With DFT-HSE06, we obtain for MoV₃O₆ in #5 an atomic volume of 10.4 Å3/atom.

With r²SCAN+U, we obtain for Sr11LaFe6Mo6O36 in P1 an atomic volume of 12.4 Å3/atom.

Calculations on V₂Mg₄O₉ in #165 with r²SCAN+U yield an atomic volume of 9.9 Å3/atom.

With DFT-HSE06, we obtain for Ti₃GeO₈ in #10 an atomic volume of 10.1 Å3/atom.

With HSEsol, we obtain for WV₈In₇O₃₂ in #12 an atomic volume of 13.2 Å3/atom.

With HSE06+D3, we obtain for Mg2TeSe in R3m an atomic volume of 28.4 Å3/atom.

With DFT-r2SCAN, we obtain for CuMoTi₂ in #225 an atomic volume of 14.9 Å3/atom.

Calculations on defect chalcopyrite In₂HgTe₄ with DFT-HSE06 yield an atomic volume of 36.2 Å3/atom. As measured, it has a volume of 33.81 Å³/atom (diffraction).

With DFT-r2SCAN, we obtain for ScBa₂O₄ in #139 an atomic volume of 16.6 Å3/atom.

Calculations on ZnCu₂ in #164 with rev-vdW-DF2 yield an atomic volume of 12.5 Å3/atom.

Calculations on Ga₃NiZr₃ in #12 with DFT-r2SCAN yield an atomic volume of 17.8 Å3/atom.

Calculations on Rh₃CeB in #221 with DFT-r2SCAN yield an atomic volume of 14.9 Å3/atom. In the lab, it shows a volume of 14.56 Å³/atom (diffraction).

Calculations on V3GeN in Cmcm with DFT-r2SCAN yield an atomic volume of 11.7 Å3/atom.

With DFT-r2SCAN, we obtain for Pd₃₂O in #215 (without spin polarization) an atomic volume of 14.8 Å3/atom.

Calculations on FeHfSi in #62 (without spin polarization) with DFT-r2SCAN yield an atomic volume of 14.3 Å3/atom.

Calculations on SnTl₂SeS₂ in #12 with DFT-r2SCAN yield an atomic volume of 29.3 Å3/atom.